DFT results

NiSi₂ [I4/mcm, tetragonal], (100)-oriented surface, 5.5 Å film / r2SCAN / work function 4.9 eV [observed: NiSi2 (Fm-3m): work function = 5.03 eV]
Fe [Fm-3m], (111) surface, 17.7 Å film / PBEsol (remark: doubtful) / work function 5.3 eV [observed: Fe (Im-3m): work function = 4.81 eV ((111) face)]
Rh [Fm-3m], (311) surface, 8.0 Å film / PBE / work function 4.6 eV [observed: Rh (fcc, Fm-3m): work function = 4.8 eV (photoelectric)]
Cu₃Sn [P6₃/mmc, hexagonal], (0001)-oriented surface, 8.6 Å film / PBEsol+D3 / work function 4.5 eV
MnSi₂ [I4/mcm, tetragonal], (101)-oriented surface, 5.4 Å film / r2SCAN (remark: doubtful) / work function 4.7 eV
HfZr [P-6m2], (11-20) surface, 9.5 Å film / PW91 / work function 3.2 eV
3R-TaS₂, 2D sheet, 1 layer / PBE+D3(BJ) / work function 5.9 eV [observed: TaS2 (P63/mmc): work function = 5.6 eV]
RhPtPb4 [Cmme], (110) surface, 5.1 Å film / PBE / work function 3.9 eV
HfMoSi [Pnma], (100) surface, 3.5 Å film / PBE / work function 3.4 eV
In₂GaSeS₃ [P3m1, trigonal], 2D sheet, 2 layers / LDA (remark: doubtful) / work function 4.2 eV
Heusler VCo₂Sn, (110)-oriented surface, 8.4 Å film / PBEsol / work function 4.6 eV
Ag2In5, (001) film, about 7 Å thick ({210} on the underlying cubic axes), with Au for the outermost In / r2SCAN / work function 4.2 eV
Hf₂TaS₅Se [Cm, monoclinic], 2D sheet, 2 layers / r2SCAN (remark: doubtful) / work function 5.2 eV
vulcanite CuTe [Pmmn], sheet, 1 layer / LDA / work function 4.7 eV
Pt [Fm3̄m, cubic], (001)-oriented surface, 11.7 Å film / PBEsol / work function 5.8 eV [observed: Pt (Fm-3m): work function = 5.3 eV (electrode metal)]
TaWMo [Fmm2, orthorhombic], (100)-oriented surface, 6.4 Å film / PBE / work function 4.0 eV
TaMoSe4 [Pmmn], sheet, 1 layer / optB88-vdW / work function 5.5 eV
TeSe [P4/mmm, tetragonal], (110)-oriented surface, 8.6 Å film / PW91 / work function 4.5 eV
ZrSiTe [P4/nmm, tetragonal], (100)-oriented surface, 9.2 Å film / rSCAN / work function 4.5 eV
W₂Mo [I4/mmm, tetragonal], (001)-oriented surface, 4.7 Å film / PBEsol / work function 4.3 eV
AuScSSe [P3m1, trigonal], 2D sheet, 3 layers / rSCAN (remark: doubtful) / work function 5.3 eV
InCu3O2 [R-3m], (0001) surface, 9.7 Å film / PBEsol / work function 4.6 eV
Zr₃N₂ [R3̄c, rhombohedral], (0001)-oriented surface, 5.2 Å film / LDA / work function 4.8 eV
3R-NbS2 [R3m], sheet, 2 layers / rev-vdW-DF2 / work function 6.3 eV
W₂Co₂BP [Pmn2₁, orthorhombic], (010)-oriented surface, 17.5 Å film / PW91 / work function 5.0 eV
hexagonal close-packed Al, (101̄0)-oriented surface, 7.4 Å film / PBEsol / work function 4.5 eV [observed: Al (Fm-3m): work function = 4.2 eV (average value)]
FeRh, (110)-oriented slab, about 10 Å thick, with In for the outermost Fe / PBE / work function 4.3 eV
NiSe [R3m, rhombohedral], (112̄0)-oriented surface, 14.8 Å film / PBE / work function 4.9 eV
rutile VO2 [P42/mnm], (001) surface, 8.2 Å film / PW91 / work function 4.7 eV [observed: VO2 (P21/c): work function = 4.81 eV]
NbWS₄ [Cm, monoclinic], 2D sheet, 2 layers / PBE / work function 5.9 eV
rock-salt TiN, (001)-oriented surface, 6.3 Å film / PBEsol / work function 2.9 eV [observed: TiN (Fm-3m): work function = 3.74 eV]
AuCuSn₂ [Pnnm, orthorhombic], (010)-oriented surface, 3.6 Å film / LDA / work function 4.6 eV